First-principles data

Formula; Symmetry; Case; expt.; Method; Remark; Result
hexagonal VTa₂C; P6₃/mmc; -; -; r2SCAN; -; "theoretical density 12.49 g/cm3; mean nearest-neighbour distance 2.348 Å; a-axis length 3.038 Å; cell length c 14.13 Å; average nearest-neighbor distance at the 3-coordinate Ta site 2.186 Å"
Cs4TeSe; P4/mmm; -; -; PBEsol; doubtful; reciprocal of the direction-averaged inverse hole effective mass 1.899 mₑ
tetragonal MgNi₂FeN; P4/mmm; -; -; HSE06; -; "N(E) within ~0.2 eV of E_F 0.161 states/eV per atom; spin polarization near the Fermi level -5.25 %; maximum local spin moment 2.782 μ_B"
cubic IrTaSi; F4̄3m; -; -; r2SCAN; -; "lowest zone-center optical phonon frequency (negative if imaginary) 201.2 cm-1; lattice thermal conductivity (κ_xx + κ_yy + κ_zz)/3 at 300 K 50.56 W/m·K; mean κ_lat of the monoisotopic crystal at T = 300 K 51.09 W/m·K"
fluorite-type CuAl₂; Fm3̄m; -; CuAl2 (I4/mcm): formation enthalpy = -9.75 kcal/mol (298 K); r2SCAN+rVV10; doubtful: it includes the strain energy of another functional's geometry; enthalpy of formation -0.2 eV per atom
cubic GaPt₂Mn; Fm3̄m; -; -; HSEsol; -; cell volume per atom 15 Å3/atom
rhombohedral BiLiS₂; R3̄m; biaxially strained by -0.75% in the (0001) plane; -; evGW@r2SCAN; -; calculated smallest valence-to-conduction band gap at the same k-point 2.275 eV
rhombohedral AuBa₂As; R3̄m; -; -; BEEF-vdW; -; lowest zone-center optical phonon frequency (negative if imaginary) 47.13 cm-1
orthorhombic Zn₃Rh₆NbHf₂; Immm; -2.25% strain along [010], no Poisson relaxation; -; MACE-MPA-0 (machine-learned potential); -; lowest zone-center optical phonon frequency (negative if imaginary) 57.53 cm-1
trigonal PdRb₂C₂; P3̄m1; in the K₂PdC₂ lattice; unstrained PdRb2C2 (P-3m1): smallest direct gap = 2.77 eV (powder, diffuse reflectance); GW (G0W0@HSE06); -; calculated smallest valence-to-conduction band gap at the same k-point 3.007 eV
Ti5Nb; P-62m; -; -; r2SCAN+rVV10; -; calculated band gap 0.0 eV
monoclinic PbSr₄Te₄Se; Cm; -; -; r2SCAN; -; "theoretical density 5.307 g/cm3; mean nearest-neighbour distance 3.235 Å; a-axis length 14.76 Å; unit-cell edge length b 6.594 Å; cell length c 10.43 Å; conventional unit cell angle β 135.0 deg"
orthorhombic ordered In₀.₈Ga₀.₂N; Imm2; -; -; GFN1-xTB (tight binding); -; "arithmetic mean of the Voigt and Reuss shear moduli 34.03 GPa; polycrystalline Young's modulus (Hill) 89.46 GPa; Voigt-Reuss-Hill Poisson ratio ν_VRH 0.314; calculated Vickers hardness (empirical relation) 5.139 GPa; polycrystalline longitudinal elastic wave velocity v_l 4.539 km s⁻¹; polycrystalline transverse sound velocity 2.362 km s⁻¹"
monoclinic IrSbP; P2₁/c; biaxially strained by -3% in the (001) plane; -; PBEsol; without LO-TO splitting; highest Γ-point phonon frequency 497 cm-1
monoclinic HfTlS₂Cl; P2₁/m; +1.5% [010] uniaxial strain; -; r2SCAN; -; cell volume per atom 27 Å3/atom
glaserite-type Mo₂NaCs₃O₈; -; -; formation enthalpy = -3000 kJ/mol for Mo2NaCs3O8 (glaserite type, powder, 298.15 K, solution calorimetry in 2 M HNO3); HSE06; -; enthalpy of formation -2.1 eV per atom
cubic CoTa; Pm3̄m; in the VCo lattice; -; mTASK; -; "N(E) within ~0.2 eV of E_F 0.287 states/eV per atom; mean Fermi speed 6.489 10⁵ m/s; spin polarization near the Fermi level 30.97 %; maximum local spin moment 1.602 μ_B"
tetragonal Al₂Ga₂InAs₅; I4̄m2; +3% strain along [110], no Poisson relaxation; -; r2SCAN; without LO-TO splitting; highest Γ-point phonon frequency 371 cm-1
triclinic CdAuCuGeS₃Te; P1; -; -; HSE06; -; "a-axis length 5.777 Å; unit-cell edge length b 5.801 Å; cell length c 6.846 Å; theoretical density 5.944 g/cm3; mean nearest-neighbour distance 2.364 Å; min. Cu–1NN distance 2.310 Å"
orthorhombic RbH₂I; Pmmn; -; -; r2SCAN; -; cell volume per atom 32 Å3/atom
IrRhCuSi; F-43m; -; -; PET-MAD-S 1.6 (machine-learned potential); -; enthalpy of formation -0.5 eV per atom
monoclinic Sn₂Ge₃S₂Te₃; Cm; +1% strain along [100], no Poisson relaxation; -; HSE06; -; "calculated smallest valence-to-conduction band gap at the same k-point 0.841 eV; energy difference ΔE with respect to the unstrained lattice 0.339 meV/atom; stress along the uniaxial loading direction (positive for tension) 0.395 GPa"
tetragonal ZnTiSc₂; P4/mmm; -; -; PBEsol; -; bulk modulus B_0 80 GPa
trigonal CuAcSO₆; P312; -; -; AM05+U; -; maximum local spin moment 0.833 μ_B
tetragonal AuIrTi₄; P4/mmm; -; -; LDA; -; cell volume per atom 15 Å3/atom
monoclinic Hg₂Mg₂S₂SeTe; Cm; -; -; SG4; -; "polycrystalline transverse sound velocity 1.549 km s⁻¹; θ_D from elastic constants 173.3 K"
trigonal Sb₂AlNAs₂; P3m1; -; -; r2SCAN; -; cell volume per atom 24 Å3/atom
orthorhombic Sn₂ScLa₂; Immm; in the La₂ScGe₂ lattice; -; PBEsol; -; room-temperature resistivity 53 micro-ohm cm
trigonal Bi₂Ca₂Ba; P3̄m1; -; -; PBEsol+D3(BJ); -; "mean clamped-ion dielectric constant 9.444; long-wavelength refractive index n_∞ averaged over polarisation directions 3.073"
Ti2GaSb3; P-4m2; -; -; OFR2; -; enthalpy of formation -0.4 eV per atom
Ti3Os; Immm; -; -; PET-OMat-S (machine-learned potential); -; enthalpy of formation -0.4 eV per atom
tetragonal Ga₄Pd₃Y; P4/mmm; -; -; HSE06; -; calculated band gap 0.0 eV